PET-OMAD-S (machine-learned potential) run on NbP (space group Fm-3m) finished: volume per atom = 15.9 Å³/atom
r²SCAN+rVV10 run on Li₁₂Sc₄SO₁₁ (space group Amm2) finished: volume per atom = 11.6 Å³/atom
MACE-MPA-0 (machine-learned potential) run on TiMoS₃ (space group P2₁/m) finished: volume per atom = 17.0 Å³/atom
PBEsol run on TaSi3C4 (space group P3m1) finished: volume per atom = 11.3 Å³/atom
r2SCAN run on HInO2 (space group Pmn21), at 10 GPa finished: volume per atom = 9.4 Å³/atom; vs expt.: HInO2 (Pmn21) at ambient pressure: volume = 9.80 Å³/atom (diffraction)
r2SCAN run on magnesium metastannate (MgSnO₃) (space group R32), at 5 GPa finished: volume per atom = 10.9 Å³/atom
PET-OMAD-S (machine-learned potential) run on half-Heusler ScNiSb finished: volume per atom = 18.3 Å³/atom
r²SCAN+rVV10 run on CdZrO₂Br₂ (space group P4mm), at 4 GPa finished: volume per atom = 17.4 Å³/atom
PBE run on Si (space group Ia-3) finished: volume per atom = 18.4 Å³/atom; vs expt.: volume = 18.26 Å³/atom (diffraction)
GFN1-xTB (tight binding) run on Ge (space group Ia-3), -1.5% biaxial strain in the (110) plane finished: volume per atom = 22.2 Å³/atom; vs expt.: unstrained Ge (Fd-3m): volume = 22.64 Å³/atom (298 K, diffraction)
PBEsol run on PtCoO₂ (space group R-3m), -1.5% uniaxial strain along [11-20] finished: volume per atom = 10.0 Å³/atom
PBEsol run on W₅Ni (space group Cmmm), at 7.5 GPa finished: volume per atom = 14.6 Å³/atom
PET-MAD-S 1.6 (machine-learned potential) run on Cu3Ge (space group Pm-3m) finished: volume per atom = 12.4 Å³/atom
PBEsol run on YSc₂Ga₃N₆ (space group P3m1), at 3 GPa finished: volume per atom = 10.7 Å³/atom
PET-OMat-S (machine-learned potential) run on zeta′-Au₅Sn finished: volume per atom = 18.9 Å³/atom; vs expt.: volume = 17.88 Å³/atom (diffraction)
r2SCAN run on CsCl-type PtAl finished: volume per atom = 14.5 Å³/atom
LDA run on MgCd₂STe₂ (space group Imm2), +3% biaxial strain in the (100) plane finished: volume per atom = 29.8 Å³/atom
PBEsol run on BaH₂GeO₄ (space group I-42d), at 6 GPa finished: volume per atom = 11.7 Å³/atom
rev-vdW-DF2 run on NbAs2 (space group I4/mmm) finished: volume per atom = 17.2 Å³/atom; vs expt.: NbAs2 (C2/m): volume = 18.01 Å³/atom (295 K, diffraction)
revTPSS run on Ga2NAs (space group P3m1) finished: volume per atom = 16.7 Å³/atom
PBE run on PtCdPb (space group F-43m) finished: volume per atom = 24.3 Å³/atom
r²SCAN+rVV10 run on SbBN2 (space group R3m) finished: volume per atom = 10.5 Å³/atom
PBE run on WTaC2 (space group P4/mmm) finished: volume per atom = 10.8 Å³/atom
MACE-MPA-0 (machine-learned potential) run on ordered Ge₀.₂₅Si₀.₇₅ (space group R3m) finished: volume per atom = 21.1 Å³/atom